Calculated properties

Q: What does HSE06 give for trigonal B2BaBe2F2O6Zn in P-3 (under 8 GPa)?
A: The unit-cell parameter a is 4.550 Å, the cell parameter along the c axis is 7.348 Å, the density ρ is 4.742 g/cm3, the average nearest-neighbor distance is 1.578 Å, the smallest first-neighbour distance of barium is 2.655 Å and the longest Ba bond length in the first coordination shell is 2.894 Å.
In the lab, B2BaBe2F2O6Zn (P-3) at ambient pressure shows a = 4.6, c = 7.704 Å (293 K, X-ray diffraction).